First-principles data

- Pb3SnPd8Ge4 (space group No. 8): PET-OMAD-S (machine-learned potential) shear modulus (Hill average) 33.40 GPa, Young's modulus (Hill average) 91.12 GPa, highest zone-centre vibration of the computed cell 229.2 cm⁻¹, energy of mixing from Pd2SnGe and Pd2PbGe in the Pmn21 structure 1.754 meV/atom, Poisson's ratio (Hill average) 0.364, longitudinal speed of sound in a polycrystal 3.797 km/s
- MoSiC2 (space group No. 156): PET-OMAD-S (machine-learned potential) shear modulus (Hill average) 70.12 GPa, Young's modulus (Hill average) 189.9 GPa, elastic constant C11 318.0 GPa, elastic constant C12 135.7 GPa, elastic constant C13 156.0 GPa, elastic constant C33 449.5 GPa
- Nb2TaC3 (space group No. 155): PET-MAD-S 1.6 (machine-learned potential) shear modulus (Hill average) 83.78 GPa, Young's modulus (Hill average) 224.2 GPa, highest zone-centre vibration of the computed cell 554.6 cm⁻¹, energy of mixing from NbC and TaC in the P-6m2 structure -12.96 meV/atom
- Ag3Ca3SbP2 (space group No. 189): PBEsol shear modulus (Hill average) 40.40 GPa, Young's modulus (Hill average) 101.6 GPa, elastic constant C11 124.5 GPa, elastic constant C12 45.42 GPa, elastic constant C13 41.92 GPa, elastic constant C33 120.7 GPa
- Ga2Al6P7Sb (space group No. 8): SevenNet-0 (machine-learned potential) shear modulus (Hill average) 31.58 GPa, Young's modulus (Hill average) 83.53 GPa, highest zone-centre vibration of the computed cell 431.1 cm⁻¹, energy of mixing from Ga8P7Sb and Al8P7Sb in the Cm structure -1.741 meV/atom, Poisson's ratio (Hill average) 0.322, Vickers hardness (empirical estimate) 4.769 GPa
- MoWGe2Si2 (space group I41md): PET-OMat-S (machine-learned potential) shear modulus (Hill average) 137.7 GPa, Young's modulus (Hill average) 329.3 GPa, highest zone-centre vibration of the computed cell 353.2 cm⁻¹, energy of mixing from WGeSi and MoGeSi in the I4mm structure -1.227 meV/atom
- ZnAuTi2Hf2 (space group No. 8): PET-OMat-S (machine-learned potential) shear modulus (Hill average) 51.63 GPa, Young's modulus (Hill average) 134.6 GPa, highest zone-centre vibration of the computed cell 252.5 cm⁻¹, energy of mixing from Hf4AuZn and Ti4AuZn in the C2/m structure 13.31 meV/atom
- SnGe2CSi8 (space group No. 8): PET-OMat-S (machine-learned potential) shear modulus (Hill average) 51.38 GPa, Young's modulus (Hill average) 127.6 GPa, highest zone-centre vibration of the computed cell 654.0 cm⁻¹, Poisson's ratio (Hill average) 0.242, Vickers hardness (empirical estimate) 7.758 GPa, longitudinal speed of sound in a polycrystal 6.599 km/s
- ZnCd2Mg3Se6 (space group No. 8): PET-OMat-S (machine-learned potential) shear modulus (Hill average) 16.82 GPa, Young's modulus (Hill average) 44.97 GPa, Poisson's ratio (Hill average) 0.337
- GaIn4Sb2P3 (space group No. 8): PET-OMAD-S (machine-learned potential) shear modulus (Hill average) 25.28 GPa, Young's modulus (Hill average) 65.65 GPa, highest zone-centre vibration of the computed cell 329.2 cm⁻¹, energy of mixing from In4GaP5 and In4GaSb5 in the Imm2 structure 38.46 meV/atom
- Mn3Fe (space group Pm-3m): PET-OMat-S (machine-learned potential) shear modulus (Hill average) 80.58 GPa, Young's modulus (Hill average) 210.1 GPa, energy of mixing from Fe and Mn in the Fm-3m structure -53.64 meV/atom, Poisson's ratio (Hill average) 0.303, longitudinal speed of sound in a polycrystal 5.931 km/s, transverse speed of sound in a polycrystal 3.150 km/s
- TiWAl4 (space group Amm2): SevenNet-l3i5 (machine-learned potential) shear modulus (Hill average) 46.06 GPa, Young's modulus (Hill average) 123.5 GPa
- Cd3MgS2Se2 (space group No. 8): PET-OMat-S (machine-learned potential) shear modulus (Hill average) 16.39 GPa, Young's modulus (Hill average) 44.20 GPa
- SnCo4V4Si3 (space group No. 215): PET-OMat-S (machine-learned potential) shear modulus (Hill average) 85.87 GPa, Young's modulus (Hill average) 221.3 GPa, highest zone-centre vibration of the computed cell 368.4 cm⁻¹, energy of mixing from VCoSi and VCoSn in the F-43m structure 36.63 meV/atom, Poisson's ratio (Hill average) 0.288, longitudinal speed of sound in a polycrystal 6.744 km/s
- YTaBr3Cl5 (space group P1): SevenNet-l3i5+D3(BJ) (machine-learned potential) shear modulus (Hill average) 4.79 GPa, Young's modulus (Hill average) 12.60 GPa, highest zone-centre vibration of the computed cell 402.2 cm⁻¹, energy of mixing from YTaCl8 and YTaBr8 in the P2 structure -9.929 meV/atom, Poisson's ratio (Hill average) 0.315
- perovskite MnRbF3: PBE (remark: not the ground state) shear modulus (Hill average) 27.69 GPa, Young's modulus (Hill average) 72.15 GPa, elastic constant C11 99.91 GPa, elastic constant C12 41.50 GPa, elastic constant C44 26.72 GPa, largest spin moment on one atom 4.227 μB [experimental value: shear modulus 34.1 GPa (perovskite (cubic), 295 K, Hill average from single-crystal constants, ultrasonic pulse), C11 117 GPa (single crystal, 298 K, adiabatic), C12 42.2 GPa (single crystal, 300 K, sound velocity), C44 31.93 GPa (300 K, continuous-wave ultrasonic transmission)]
- In2CdSeS3 (space group No. 1): MACE-MPA-0+D3(BJ) (machine-learned potential) shear modulus (Hill average) 17.81 GPa, Young's modulus (Hill average) 46.00 GPa, highest zone-centre vibration of the computed cell 309.5 cm⁻¹, energy of mixing from CdIn2Se4 and CdIn2S4 in the I-4 structure 3.146 meV/atom, Poisson's ratio (Hill average) 0.291, longitudinal speed of sound in a polycrystal 3.596 km/s
- HfSnGeSiO8 (space group No. 47): r²SCAN shear modulus (Hill average) 117.7 GPa, Young's modulus (Hill average) 303.8 GPa, Poisson's ratio (Hill average) 0.291, longitudinal speed of sound in a polycrystal 7.617 km/s, transverse speed of sound in a polycrystal 4.134 km/s, elastic Debye temperature 625.7 K
- AgCuMg (space group No. 74): EAM (force field) shear modulus (Hill average) 27.47 GPa, Young's modulus (Hill average) 74.11 GPa, highest zone-centre vibration of the computed cell 254.5 cm⁻¹, Poisson's ratio (Hill average) 0.349, longitudinal speed of sound in a polycrystal 4.370 km/s, transverse speed of sound in a polycrystal 2.105 km/s
- AlInPAs (space group Pm): PBEsol shear modulus (Hill average) 34.99 GPa, Young's modulus (Hill average) 89.94 GPa, energy of mixing from In2PAs and Al2PAs in the Pmn21 structure 10.70 meV/atom
- CuCdGeO4 (space group No. 26): MACE-MPA-0 (machine-learned potential) shear modulus (Hill average) 37.61 GPa, Young's modulus (Hill average) 100.8 GPa, highest zone-centre vibration of the computed cell 583.3 cm⁻¹, Poisson's ratio (Hill average) 0.341, longitudinal speed of sound in a polycrystal 4.921 km/s, transverse speed of sound in a polycrystal 2.419 km/s
- CuAu-type GaInP2: PBEsol+D3 shear modulus (Hill average) 39.17 GPa, Young's modulus (Hill average) 100.9 GPa, energy of mixing from InP and GaP in the F-43m structure 17.43 meV/atom, Poisson's ratio (Hill average) 0.288, longitudinal speed of sound in a polycrystal 5.377 km/s, transverse speed of sound in a polycrystal 2.933 km/s
- Zn4MgS5 (space group No. 160): PBE shear modulus (Hill average) 26.95 GPa, Young's modulus (Hill average) 71.95 GPa, elastic constant C11 112.8 GPa, elastic constant C12 51.02 GPa
- Al5Cu2Ag2Ni (space group No. 8): MACE-MPA-0 (machine-learned potential) shear modulus (Hill average) 45.24 GPa, Young's modulus (Hill average) 118.4 GPa